Q: What does rev-vdW-DF2 give for TiMoTe4 (P-6m2)?
A: The unit-cell edge length a is 3.623 Å, the unit-cell edge length c is 13.76 Å, the calculated density is 6.944 g/cm3, the average nearest-neighbor distance is 2.756 Å, the distance from molybdenum to the closest atom in its first coordination shell is 2.747 Å and the longest Mo–X distance (X = first-shell neighbor) is 2.747 Å.

Task: estimate the DFT-PBE result for rock-salt SiC (+1.2% [111] uniaxial strain).
Answer: unit-cell edge length a 4.072 Å, calculated density 3.943 g/cm3, average nearest-neighbor distance 2.036 Å, distance from silicon to the closest atom in its first coordination shell 2.036 Å, longest Si–X distance (X = first-shell neighbor) 2.036 Å and mean transverse strain ε_trans -0.032 %
Experimentally, unstrained SiC (hexagonal, P63mc) has a density of 3.21 g/cm³ (293 K).

Q: What does DFT-PBEsol give for Pb2SnTiO6 (P4/mmm) (at 2 GPa)?
A: The unit-cell edge length a is 3.995 Å, the unit-cell edge length c is 7.939 Å, the calculated density is 8.872 g/cm3, the average nearest-neighbor distance is 2.124 Å, the distance from oxygen to the closest atom in its first coordination shell is 1.911 Å and the longest O–X distance (X = first-shell neighbor) is 2.059 Å.

Task: estimate the PBE+U result for orthorhombic BaCr2Nb2O9 (Cmc2_1, no. 36).
Answer: unit-cell edge length a 24.45 Å, b lattice parameter 5.664 Å and unit-cell edge length c 5.598 Å

Q: What does DFT-PBEsol give for hexagonal Ru2Si (P-62m, no. 189) (pressurized to 5 GPa)?
A: The unit-cell edge length a is 6.000 Å, the unit-cell edge length c is 3.755 Å, the calculated density is 9.796 g/cm3, the average nearest-neighbor distance is 2.343 Å and the average distance from the Ru site to the atoms in its nearest-neighbour shell is 2.613 Å.
In the lab, Ru2Si (orthorhombic, Pnma) at ambient pressure shows a density of 9.75 g/cm³.

Q: What does DFT (r2SCAN) give for SrSi2 (P4132)?
A: The unit-cell edge length a is 6.539 Å, the calculated density is 3.416 g/cm3, the average nearest-neighbor distance is 2.682 Å, the distance from strontium to the closest atom in its first coordination shell is 3.266 Å and the longest Sr–X distance (X = first-shell neighbor) is 3.355 Å.
Measurements on it find a = 6.536 Å (single crystal, 295 K, single-crystal X-ray diffraction) and a density of 3.35 g/cm³ (cubic).

Task: estimate the DFT-PBEsol result for a two-dimensional (2D) nanosheet of MoTe2.
Answer: unit-cell edge length a 3.359 Å, b lattice parameter 6.318 Å, average nearest-neighbor distance 2.710 Å, out-of-plane distance between the outermost atoms 4.101 Å, distance from molybdenum to the closest atom in its first coordination shell 2.673 Å and longest Mo–X distance (X = first-shell neighbor) 2.864 Å

Q: What does DFT-PBEsol give for tetragonal CSi5N8 (I-4, no. 82)?
A: The unit-cell edge length a is 6.370 Å, the unit-cell edge length c is 6.163 Å, the calculated density is 3.513 g/cm3, the average nearest-neighbor distance is 1.646 Å, the distance from carbon to the closest atom in its first coordination shell is 1.531 Å and the longest C–X distance (X = first-shell neighbor) is 1.531 Å.

Q: What does DFT-PBEsol give for cubic ZrPtGe (F-43m, no. 216)?
A: The unit-cell edge length a is 6.133 Å, the calculated density is 10.33 g/cm3, the average nearest-neighbor distance is 2.656 Å, the distance from zirconium to the closest atom in its first coordination shell is 2.656 Å and the longest Zr–X distance (X = first-shell neighbor) is 2.656 Å.

Task: estimate the DFT-PBE result for Fe3PtNi2 (C2/m) (+2% biaxial strain in the (001) plane).
Answer: unit-cell edge length a 8.382 Å, b lattice parameter 3.715 Å, unit-cell edge length c 5.134 Å, calculated density 10.65 g/cm3, average nearest-neighbor distance 2.519 Å and distance from iron to the closest atom in its first coordination shell 2.499 Å

Task: estimate the DFT-PBEsol result for tetragonal GaSb (I-4m2, no. 119) (-0.75% [110] uniaxial strain).
Answer: unit-cell edge length a 5.440 Å, unit-cell edge length c 3.073 Å, calculated density 6.992 g/cm3, average nearest-neighbor distance 2.827 Å, distance from antimony to the closest atom in its first coordination shell 2.827 Å and longest Sb–X distance (X = first-shell neighbor) 3.073 Å
As measured, unstrained GaSb (zincblende, F-43m) has a density of 5610 kg/m³ (298 K).

Q: What does rev-vdW-DF2 give for MoReSe4 (P-6m2) (at 1.5 GPa)?
A: The unit-cell edge length a is 3.273 Å, the unit-cell edge length c is 12.67 Å, the calculated density is 8.450 g/cm3 and the average nearest-neighbor distance is 2.533 Å.

Q: What does PBE+D3(BJ) give for monoclinic TaPtSe4 (P2/m, no. 10)?
A: The unit-cell edge length a is 5.747 Å, the b lattice parameter is 3.628 Å, the unit-cell edge length c is 6.252 Å, the calculated density is 8.813 g/cm3, the average nearest-neighbor distance is 2.556 Å and the conventional unit cell angle β is 90.49 degrees.

Task: estimate the DFT (r2SCAN) result for rhombohedral HgIn (R-3m, no. 166) (biaxially strained by +2.4% in the (0001) plane) (remark: doubtful: the k-mesh, or the interpolation on it, may be too coarse).
Answer: unit-cell edge length a 3.777 Å, unit-cell edge length c 12.70 Å, calculated density 10.02 g/cm3, average nearest-neighbor distance 3.038 Å, distance from mercury to the closest atom in its first coordination shell 3.038 Å and longest Hg–X distance (X = first-shell neighbor) 3.038 Å
Measurements on unstrained HgIn (R-3m) find a = 3.572, c = 13.168 Å (diffraction).

Task: estimate the DFT-PBE result for tetragonal Pb2ZrTiO6 (P4mm, no. 99) (biaxially strained by -2% in the (001) plane).
Answer: unit-cell edge length a 5.547 Å, unit-cell edge length c 4.757 Å, calculated density 7.369 g/cm3, average nearest-neighbor distance 2.027 Å, distance from oxygen to the closest atom in its first coordination shell 1.740 Å and longest O–X distance (X = first-shell neighbor) 2.094 Å

Task: estimate the rev-vdW-DF2 result for tetragonal Fe2SSe (P4/nmm, no. 129) (biaxially strained by +3% in the (001) plane) (remark: doubtful).
Answer: unit-cell edge length a 3.708 Å, unit-cell edge length c 10.11 Å, calculated density 5.320 g/cm3, average nearest-neighbor distance 2.245 Å, distance from sulfur to the closest atom in its first coordination shell 2.187 Å and longest S–X distance (X = first-shell neighbor) 2.187 Å

Q: What does PBE+U give for orthorhombic TbEu2Co3Pb (Cmcm, no. 63)?
A: The unit-cell edge length a is 4.298 Å, the b lattice parameter is 11.17 Å and the unit-cell edge length c is 13.55 Å.

Task: estimate the DFT-PBE result for Sr2ZrO4 (Pbam).
Answer: unit-cell edge length a 6.089 Å, b lattice parameter 10.35 Å, unit-cell edge length c 3.404 Å, calculated density 5.114 g/cm3, average nearest-neighbor distance 2.236 Å and distance from strontium to the closest atom in its first coordination shell 2.504 Å

Q: What does DFT-PBEsol give for tetragonal Tl2SbBi (P4/mmm, no. 123)?
A: The unit-cell edge length a is 4.736 Å, the unit-cell edge length c is 5.179 Å, the calculated density is 10.57 g/cm3, the average nearest-neighbor distance is 3.349 Å, the distance from thallium to the closest atom in its first coordination shell is 3.349 Å and the longest Tl–X distance (X = first-shell neighbor) is 3.509 Å.

Q: What does DFT-PBEsol give for InAlO3 (P63/mmc) (-1% uniaxial strain along [0001])?
A: The unit-cell edge length a is 3.266 Å, the unit-cell edge length c is 11.79 Å, the calculated density is 5.789 g/cm3, the average nearest-neighbor distance is 1.934 Å, the distance from indium to the closest atom in its first coordination shell is 2.171 Å and the longest In–X distance (X = first-shell neighbor) is 2.171 Å.

Q: What does DFT-PBEsol give for orthorhombic Pb2AuSbS4 (Pmmm, no. 47) (pressurized to 1.5 GPa)?
A: The unit-cell edge length a is 4.018 Å, the b lattice parameter is 5.586 Å, the unit-cell edge length c is 7.990 Å, the calculated density is 7.976 g/cm3, the average nearest-neighbor distance is 2.791 Å and the mean distance d_avg of the 6 nearest atoms from the Pb site is 2.821 Å.

Q: What does DFT-PBE give for ScInN2 (P-4m2)?
A: The unit-cell edge length a is 3.534 Å, the unit-cell edge length c is 4.908 Å, the calculated density is 5.087 g/cm3 and the average nearest-neighbor distance is 2.131 Å.

Q: What does DFT-PBE give for trigonal Cu2Al3 (P-3m1, no. 164)?
A: The unit-cell edge length a is 4.142 Å, the unit-cell edge length c is 5.044 Å, the calculated density is 4.609 g/cm3, the average nearest-neighbor distance is 2.478 Å, the distance from copper to the closest atom in its first coordination shell is 2.467 Å and the longest Cu–X distance (X = first-shell neighbor) is 2.884 Å.
Measurements on it find a = 4.106, c = 5.094 Å (τ3).

Task: estimate the DFT-PBEsol result for orthorhombic PtNi3 (Pmmm, no. 47).
Answer: unit-cell edge length a 2.598 Å, b lattice parameter 3.518 Å, unit-cell edge length c 5.109 Å, calculated density 13.20 g/cm3, average nearest-neighbor distance 2.468 Å and distance from nickel to the closest atom in its first coordination shell 2.410 Å